Computed values

| crystal | space group | system | functional | remark | energy of formation [eV per atom] | expt. |
|---|---|---|---|---|---|---|
| ordered Ta0.25Nb0.75Co | I4mm | - | SevenNet-l3i5 (machine-learned potential) | doubtful: it relaxed to a cell whose proportions differ from the given one's by over 8% | -0.1 | - |
| Heusler FeCo2Ga | - | - | RPA@PBEsol | doubtful: it includes the strain energy of another functional's geometry | -0.3 | formation enthalpy -103 kJ/mol (give or take 0.027, at 298 K, by direct synthesis calorimetry) |
| TiMnV4Mo2 | Pmmm | 1 + 1 superlattice | PBEsol | - | -0.1 | - |
| MnIr3 | P63/mmc | - | r²SCAN | not the ground state | -0.2 | - |
| Li2Nb2FeRuPb2 | P-4m2 | 2 + 2 superlattice | PBEsol | - | 0.0 | - |
| AlSe | Fm-3m | - | rSCAN | - | -0.5 | - |
| Nb3TaTiMo2 | R-3m | 2 + 2 superlattice | PET-OMat-S (machine-learned potential) | - | -0.1 | - |
| Ba2Ca4SeTe5 | C2/m | - | HSE06 | - | -1.9 | - |
| SrPt2Ge | R-3m | - | AM05 | doubtful: it includes the strain energy of another functional's geometry | -0.7 | - |
| ordered PbSe0.5S0.5 | P-3m1 | 3 + 3 superlattice | HSE06 | - | -0.6 | - |
| YErPd2As2P2 | P4mm | 1 + 1 superlattice | MS1 | doubtful: it includes the strain energy of another functional's geometry | -1.0 | - |
| W2RhAg | P4/mmm | - | HSE06 | doubtful: it includes the strain energy of another functional's geometry | 0.5 | - |